Simulation summary

[DFT (PBE)] ZrTi5N6 (space group C2/m), -2% biaxial strain in the (001) plane: density of states within about 0.4 eV of the Fermi level = 0.405 states/eV per atom, energy relative to the unstrained cell = 15.38 meV/atom, mean in-plane stress, positive in tension = -12.76 GPa
[PBE+D3(BJ)] W2Mo2SeTe7 (space group Pm, no. 6), -1% (001) biaxial strain: density of states within about 0.4 eV of the Fermi level = 0.327 states/eV per atom, energy relative to the unstrained cell = 1.869 meV/atom, mean in-plane stress, positive in tension = -1.308 GPa
[BLYP] MgNiFe4O8 (space group R3m, no. 160): density of states within about 0.4 eV of the Fermi level = 0.847 states/eV per atom, spin polarisation near the Fermi level = -4.00 %, largest spin moment on one atom = 3.826 μB
[DFT (PBE)] Fe2SbO5 (space group I4_1/amd, no. 141) (remark: doubtful): density of states within about 0.4 eV of the Fermi level = 0.422 states/eV per atom
[DFT (PBE)] CoPtAl2 (space group P2/m, no. 10): density of states within about 0.4 eV of the Fermi level = 0.427 states/eV per atom
[DFT (PBEsol)] ZrTa5C6 (space group P-3m1, no. 164), -2% (0001) biaxial strain: density of states within about 0.4 eV of the Fermi level = 0.296 states/eV per atom
[DFT (PBE)] Fe6Co2PtNi3 (space group Pm, no. 6), -1.2% (001) biaxial strain: density of states within about 0.4 eV of the Fermi level = 0.948 states/eV per atom, spin polarisation near the Fermi level = -46.71 %, largest spin moment on one atom = 2.710 μB, energy relative to the unstrained cell = 2.178 meV/atom, mean in-plane stress, positive in tension = -2.439 GPa
[AM05] Ni3Ag2Cu7 (space group P-4m2) (remark: doubtful): density of states within about 0.4 eV of the Fermi level = 0.570 states/eV per atom
[r2SCAN+rVV10] PdS2 (palladium disulfide) (space group Pbca, no. 61): density of states within about 0.4 eV of the Fermi level = 0.187 states/eV per atom
[DFT (PBEsol)] MnNi2Si (space group P4_2/mmc, no. 131) (remark: not the ground state; doubtful: the average over energy may be far from the value at the Fermi level itself, and can even change the other way): density of states within about 0.4 eV of the Fermi level = 0.707 states/eV per atom
[DFT (PBEsol)] Pb3ZrNb2O9 (space group Cmmm, no. 65): density of states within about 0.4 eV of the Fermi level = 0.317 states/eV per atom
[PBE+D3(BJ)] W3SnS5Se3 (space group P3m1, no. 156), -4.5% axial strain in the [11-20] direction: density of states within about 0.4 eV of the Fermi level = 0.174 states/eV per atom, energy relative to the unstrained cell = 20.93 meV/atom, uniaxial stress, positive in tension = -8.043 GPa
[DFT (LDA)] rock-salt copper(II) oxide: density of states within about 0.4 eV of the Fermi level = 0.754 states/eV per atom, highest zone-centre vibration of the computed cell = 426.2 cm⁻¹
[DFT (PBE)] RuNi3Si8 (space group C2/m), at 4.5 GPa: density of states within about 0.4 eV of the Fermi level = 0.221 states/eV per atom
[DFT (PBE)] BaAgFeAs2 (space group F222, no. 22): density of states within about 0.4 eV of the Fermi level = 0.442 states/eV per atom, largest spin moment on one atom = 2.888 μB
[DFT (LDA)] Cu2SiO4 (space group I4_1/amd, no. 141), biaxially strained by +2.4% in the (001) plane, cell otherwise fixed: density of states within about 0.4 eV of the Fermi level = 0.590 states/eV per atom, largest spin moment on one atom = 0.000 μB
[DFT (PBE)] Au4Cu2Pd3In3 (space group P3m1, no. 156): density of states within about 0.4 eV of the Fermi level = 0.467 states/eV per atom
[r2SCAN+rVV10] TaTi3Te8 (space group P-3m1): density of states within about 0.4 eV of the Fermi level = 0.469 states/eV per atom
[DFT (PBE)] Ta2MoCo9 (space group R3m, no. 160), +0.8% (0001) biaxial strain: density of states within about 0.4 eV of the Fermi level = 0.967 states/eV per atom
[revPBE] Ba3TaTi2O9 (space group P4/mmm, no. 123), -1.5% axial strain in the [100] direction: density of states within about 0.4 eV of the Fermi level = 0.190 states/eV per atom, largest spin moment on one atom = 0.171 μB
[DFT (PBEsol)] Ta5HfC3Si3 (space group Cm, no. 8), -1% (001) biaxial strain: density of states within about 0.4 eV of the Fermi level = 0.403 states/eV per atom, energy relative to the unstrained cell = 3.163 meV/atom, mean in-plane stress, positive in tension = -3.744 GPa
[DFT (PBEsol)] Sb (space group P4/mmm): density of states within about 0.4 eV of the Fermi level = 0.513 states/eV per atom, energy relative to the I41/amd structure = -64.75 meV/atom
[DFT (r2SCAN)] WS3 (tungsten trisulphide) (space group P6/mmm, no. 191), at 4 GPa: density of states within about 0.4 eV of the Fermi level = 0.482 states/eV per atom
[DFT (LDA)] LiMnAs (space group P4/nmm): density of states within about 0.4 eV of the Fermi level = 0.345 states/eV per atom, largest spin moment on one atom = 3.206 μB; vs experimental value: ordered moment = 3.72 μB (for Mn, at 1.6 K, by neutron diffraction, on a powder)
[DFT (LDA)] CoNiGeSi (space group Pm, no. 6), +2% (001) biaxial strain: density of states within about 0.4 eV of the Fermi level = 0.406 states/eV per atom, energy relative to the unstrained cell = 8.837 meV/atom, mean in-plane stress, positive in tension = 5.705 GPa
[r2SCAN+D3(BJ)] CdSe (cadmium selenide) (space group P-6m2, no. 187): density of states within about 0.4 eV of the Fermi level = 0.243 states/eV per atom, energy relative to the wurtzite structure = 292.3 meV/atom
[DFT (PBEsol)] IrCoCu4Al6 (space group P2/m, no. 10), at 12 GPa: density of states within about 0.4 eV of the Fermi level = 0.328 states/eV per atom
[DFT (r2SCAN)] WTiS4 (space group Imma, no. 74), at 15 GPa (remark: doubtful: the average over energy may be far from the value at the Fermi level itself, and can even change the other way): density of states within about 0.4 eV of the Fermi level = 0.420 states/eV per atom
[vdW-DF-cx] TaVN2 (space group P-6, no. 174), +1% (0001) biaxial strain: density of states within about 0.4 eV of the Fermi level = 0.236 states/eV per atom
[DFT (LDA)] CsCl-type MnHg (space group Pm-3m): density of states within about 0.4 eV of the Fermi level = 0.634 states/eV per atom, largest spin moment on one atom = 3.408 μB; vs experimental value: ordered moment = 3.7 μB (powder, for Mn, neutron diffraction)
[DFT (PBE)] ordered Mo0.5W0.5N (space group P-3m1, no. 164): density of states within about 0.4 eV of the Fermi level = 0.460 states/eV per atom, energy relative to the P-6m2 order with 12% unlike pairs = 0.238 meV/atom
[r2SCAN+rVV10] ReMoO6 (space group P4212): density of states within about 0.4 eV of the Fermi level = 0.177 states/eV per atom